Simulation summary

Formula & Space group & Case & Functional & Remark & Result & measured \\
\hline
cubic CoSb$_{2}$ (cobalt diantimonide) & Pa-3 & - & PET-OMat-S (machine-learned potential) & - & shear modulus (Hill average) 9.35 GPa; Young's modulus (Hill average) 27.18 GPa; energy relative to the Pnnm structure 122.2 meV/atom & - \\
WMo3O12 & Pm & +2.4% biaxial strain in the (001) plane & rev-vdW-DF2 & - & computed band gap 1.8 eV & - \\
cubic MnCoNi$_{2}$ & F-43m & - & GGA-PBE & - & computed band gap 0.0 eV & - \\
face-centered cubic gold & - & - & LAK & - & density of states within about 0.2 eV of the Fermi level 0.280 states/eV per atom; mean Fermi velocity 14.26 10⁵ m/s & - \\
hexagonal KHfPBr$_{2}$ & P-6m2 & - & PET-MAD-S 1.6 (machine-learned potential) & - & lowest optical phonon at the zone centre (negative if imaginary) 58.67 cm⁻¹ & - \\
β-quartz GeO2 & P6222 & at 12 GPa & GGA-PBE & - & hole mass (harmonic mean over directions) 2.541 m_e & - \\
trigonal ordered Cd$_{0.25}$Hg$_{0.25}$Zn$_{0.5}$Se & P3m1 & biaxially strained by -1% in the (11-20) plane & HSE06@PBE & - & computed smallest direct gap 0.889 eV & - \\
ordered Zr$_{0.5}$Ti$_{0.5}$S$_{3}$ & - & ultrathin sheet & GGA-PBEsol & doubtful & electron affinity 5.2 eV & - \\
cubic Cr$_{3}$Ga & Pm-3n & - & GGA-PBEsol & - & formation energy -0.1 eV per atom & formation enthalpy = -47.1 kJ/mol (give or take 0.019, by high-temperature direct synthesis calorimetry) \\
pyrite-type FeTe2 & Pa-3 & - & r²SCAN & doubtful: it includes the strain energy of another functional's geometry & energy relative to the Pnnm structure 56.44 meV/atom & - \\
δ-WN & P-6m2 & -1.5% biaxial strain in the (0001) plane & PET-MAD-S 1.6 (machine-learned potential) & - & volume 10 Å³ per atom & unstrained WN (P-6m2): volume = 10.23 Å³/atom (diffraction) \\
hexagonal Ru$_{5}$Pt$_{3}$ & P-6m2 & under biaxial strain of +2.4% in the (0001) plane, other dimensions fixed & r²SCAN & - & mean distance to the nearest neighbour 2.682 Å; shortest distance from Pt to its first shell of neighbours 2.763 Å; longest distance from Pt to its first shell of neighbours 2.906 Å & - \\